compound & space group & functional & remark & result & expt. \\
\hline
rhombohedral BiAlO3 & R3c, rhombohedral & a fit to the RPA's screening (on r2SCAN's bands) & - & screening parameter μ 1.42 Å⁻¹ & - \\
hexagonal LaRh2In3 & P6/mmm, hexagonal & r2SCAN meta-GGA & - & enthalpy of formation -0.56 eV per atom & - \\
monoclinic Tl2NiCoCl6 & P2_1/c, monoclinic & r2SCAN+U+rVV10 & - & magnetization M 0.00 Bohr magnetons per atom & - \\
MnCl2 & P-3m1 & DFT (PBE) & - & calculated density 3.11 g/cm^3; E_hull (compound itself excluded from the hull) 31 meV/atom; E_coh 3.34 eV per atom & MnCl2 (R-3m): cohesive energy 240.4 kcal/mol; MnCl2 (scacchite, R-3m): density 3 g/cm³ (X-ray cell) \\
BaAgAs & P-6m2 & r2SCAN meta-GGA & - & volume per atom 28.0 Å3/atom & BaAgAs (P63/mmc): volume 27.32 Å³/atom (diffraction) \\
beta-chromium(III) phosphate & - & r2SCAN+U & - & bulk modulus B_0 133 GPa & - \\
trigonal BaMgAsH & P3m1, trigonal & the Wannier-Mott model (on r2SCAN's masses and permittivity) & - & calculated exciton binding energy E_b accounted for in the optical band gap 0.07 eV & - \\
cubic V5Fe8Al3 & Pm-3m, cubic & r2SCAN meta-GGA & - & largest local moment 1.35 Bohr magnetons; magnetization 0.00 T; absolute value of the spin polarization at E_F 0.0 % & - \\
CoBe4Ga & F-43m & r2SCAN meta-GGA & - & calculated lowest direct bandgap 0.78 eV & - \\
rhombohedral iron(II) tantalate & R3, rhombohedral & DFT (PBE) & - & largest local moment 3.27 Bohr magnetons; magnetization 0.00 T; E(lowest non-FM order) − E(FM) -1 meV per magnetic atom & FeTa2O6 (P42/mnm): ordered moment 4.08 μB (for Fe) \\
rhombohedral CaU2N4 & R-3m, rhombohedral & r2SCAN meta-GGA & the magnetic order is undecided & largest local moment 0.90 Bohr magnetons; magnetization 0.24 T; absolute value of the spin polarization at E_F 100 %; E(lowest non-FM order) − E(FM) 2.3 meV per magnetic atom & - \\
SrAgO2 & C2/m & r2SCAN meta-GGA & - & largest local moment 0.39 Bohr magnetons & - \\